DFT results

Q: What does DFT (r2SCAN) give for Zn4TiZr5 in P4/mmm, No. 123?
A: The zirconium 4d density of states at the Fermi energy per eV per zirconium atom is 0.68, the titanium 3d density of states at the Fermi energy per eV per titanium atom is 0.86 and the zinc 3d density of states at the Fermi energy per eV per zinc atom is 0.010.

Q: What does DFT (r2SCAN) give for La6Sb4O12Se3 in Fd-3m, No. 227?
A: The elastic modulus c11 is 135 GPa, the elastic modulus c12 is 66.5 GPa and the elastic modulus c44 is 36.6 GPa.

Q: What does DFT (r2SCAN) give for Ir3RhY4 in P4/mmm, No. 123?
A: The optical absorption per unit volume of a small spherical particle in water between 400 and 700 nm is 25 μm²/μm³ and the optical absorption per unit volume of a small spherical particle in water between 700 and 1350 nm is 4.3 μm²/μm³.

Task: estimate the hybrid DFT (HSE06) result for B1 strontium telluride.
Answer: calculated minimum vertical gap between the valence and conduction bands 3.26 eV, calculated energy gap including spin-orbit interaction 2.14 eV and calculated min. direct gap (incl. SOC) 3.00 eV
When it is measured, the smallest direct gap is 3.6 eV (optical spectroscopy).

Task: estimate the DFT (r2SCAN) result for RuNiFeNb in Pmmm, No. 47.
Answer: EFG tensor eigenvalue Vzz for Nb 0.31 ×10²¹ V/m², electric field gradient asymmetry η at the niobium nucleus 0.33, abs(CQ) for Nb 2.38 MHz, highest-frequency Nb NQR line 0.393 MHz, EFG tensor eigenvalue Vzz for Fe 4.95 ×10²¹ V/m² and electric field gradient asymmetry η at the iron nucleus 0.98

Task: estimate the DFT (r2SCAN) result for Y12Cu6Sn in Im-3.
Answer: wavelength at the reflectance minimum 650 nm and reflectance at the dip minimum 50 %

Task: estimate the r2SCAN+rVV10 shifted to the HSE06 gap result for BaSb2S4 in P21/c, No. 14.
Answer: principal refractive index at 589 nm (axis inclined 36° to c) 3.02, nb(589 nm) 3.10 and refractive index at 589 nm for light polarized at 25° to a 3.57

Q: What does DFT (r2SCAN) give for Ga2PtHf in Cmcm, No. 63?
A: The first-neighbor distance r(Ga–Ga) is 2.51 angstrom, the Pt–Ga nearest-neighbor distance is 2.53 angstrom and the Hf–Pt nearest-neighbor distance is 2.80 angstrom.

Q: What does DFT (r2SCAN) give for FeIr3Zn2 in Cmmm?
A: The iron 3d occupation number per atom is 6.4, the occupied Fe 3d band center relative to the Fermi level is -3.99 eV, the iridium 5d occupation number per atom is 8.3, the occupied Ir 5d band center relative to the Fermi level is -2.80 eV, the zinc 3d occupation number per atom is 10 and the occupied Zn 3d band center relative to the Fermi level is -7.03 eV.

Task: estimate the hybrid DFT (HSE06) result for Ba4GeAs4 in P42/nmc.
Answer: calculated minimum vertical gap between the valence and conduction bands 0.82 eV and calculated energy gap including spin-orbit interaction 0.74 eV

Q: What does DFT (r2SCAN) give for yttrium sulfate in C2/c, No. 15?
A: The elastic modulus c44 is 23.8 GPa, the elastic modulus c55 is 35.1 GPa, the elastic modulus c66 is 32.3 GPa, the elastic modulus c15 is 17.4 GPa, the elastic modulus c25 is 10.6 GPa and the elastic modulus c35 is 8.1 GPa.

Task: estimate the DFT (r2SCAN) result for SrAu2In2 in Pnma.
Answer: N(EF) including spin-orbit coupling 0.42 per eV per atom